Calculated properties

At the DFT-PBE level, NaCl-type strontium oxide shows a longitudinal acoustic velocity (polycrystalline average) of 5.688 km s⁻¹, a speed of sound (shear waves, polycrystal) of 3.360 km s⁻¹ and an elastic Debye temperature θ_D of 426.6 K. When SrO (Fm-3m) is measured, the longitudinal speed of sound is 5.674 km/s (300 K, Hill average of single-crystal elastic constants), the transverse speed of sound is 3.43 km/s (rock salt, polycrystal) and the Debye temperature is 438.1 K (rock salt, 298 K, from elastic constants, Hill average of single-crystal elastic constants, ultrasonic pulse).

At the DFT-PBEsol level, antifluorite sodium selenide (under biaxial strain of +2% in the (110) plane) shows a longitudinal acoustic velocity (polycrystalline average) of 4.020 km s⁻¹, a speed of sound (shear waves, polycrystal) of 2.377 km s⁻¹ and an elastic Debye temperature θ_D of 262.4 K.

At the DFT-PBEsol level, ordered Zr0.5Ti1.5N [Amm2] shows a longitudinal acoustic velocity (polycrystalline average) of 8.074 km s⁻¹, a speed of sound (shear waves, polycrystal) of 4.593 km s⁻¹ and an elastic Debye temperature θ_D of 647.3 K.

At the PET-OMAD-S (machine-learned potential) level, NbRuSb half-Heusler shows a longitudinal acoustic velocity (polycrystalline average) of 5.220 km s⁻¹, a speed of sound (shear waves, polycrystal) of 2.586 km s⁻¹ and an elastic Debye temperature θ_D of 323.2 K.

At the PET-OMAD-S (machine-learned potential) level, HfPdSi [F-43m] shows a longitudinal acoustic velocity (polycrystalline average) of 5.001 km s⁻¹, a speed of sound (shear waves, polycrystal) of 2.363 km s⁻¹ and an elastic Debye temperature θ_D of 302.1 K.

At the DFT-PBEsol level, half-Heusler HfPtGe [F-43m] (+1.6% uniaxial strain along [001]) shows a longitudinal acoustic velocity (polycrystalline average) of 4.381 km s⁻¹, a speed of sound (shear waves, polycrystal) of 2.245 km s⁻¹ and an elastic Debye temperature θ_D of 280.0 K.

According to PET-OMAD-S (machine-learned potential), Heusler YAu2In has a longitudinal acoustic velocity (polycrystalline average) of 3.317 km s⁻¹, a speed of sound (shear waves, polycrystal) of 1.448 km s⁻¹ and an elastic Debye temperature θ_D of 178.3 K.

According to DFT-PBEsol, Cu2O [Pn-3m] has a longitudinal acoustic velocity (polycrystalline average) of 4.657 km s⁻¹, a speed of sound (shear waves, polycrystal) of 0.879 km s⁻¹ and an elastic Debye temperature θ_D of 128.5 K. Experimentally, it has a longitudinal speed of sound of 4.5 km/s (single crystal) and a Debye temperature of 188 K.

According to DFT-PBEsol, GaBP2 [R3m] (+1.8% shear strain between [0001] and [1-100]) has a longitudinal acoustic velocity (polycrystalline average) of 7.605 km s⁻¹, a speed of sound (shear waves, polycrystal) of 4.609 km s⁻¹ and an elastic Debye temperature θ_D of 606.8 K.

According to PET-OMAD-S (machine-learned potential), NaCl-type scandium arsenide (pressurized to 10 GPa) has a longitudinal acoustic velocity (polycrystalline average) of 6.154 km s⁻¹, a speed of sound (shear waves, polycrystal) of 3.322 km s⁻¹ and an elastic Debye temperature θ_D of 421.3 K.

According to DFT-PBEsol, wurtzite silicon carbide (under biaxial strain of -0.5% in the (10-10) plane) has a longitudinal acoustic velocity (polycrystalline average) of 12.13 km s⁻¹, a speed of sound (shear waves, polycrystal) of 7.579 km s⁻¹ and an elastic Debye temperature θ_D of 1144 K. Experiment gives unstrained SiC (phase not stated) a longitudinal speed of sound of 12099 m/s, or 12.099 km/s (ceramic), a transverse speed of sound of 7640 m/s (ceramic, density 3.1 g/cm3, acoustic microscopy pulse echo) and a Debye temperature of 1150 K (300 K).

According to PET-OMAD-S (machine-learned potential), zinc blende cadmium selenide [F-43m] has a longitudinal acoustic velocity (polycrystalline average) of 3.543 km s⁻¹, a speed of sound (shear waves, polycrystal) of 1.615 km s⁻¹ and an elastic Debye temperature θ_D of 178.2 K. Experimentally, CdSe (P63mc) has a longitudinal speed of sound of 3.86 km/s (300 K), a transverse speed of sound of 1.622 km/s (polycrystal, 295 K, ultrasonic pulse-echo) and a Debye temperature of 181 K.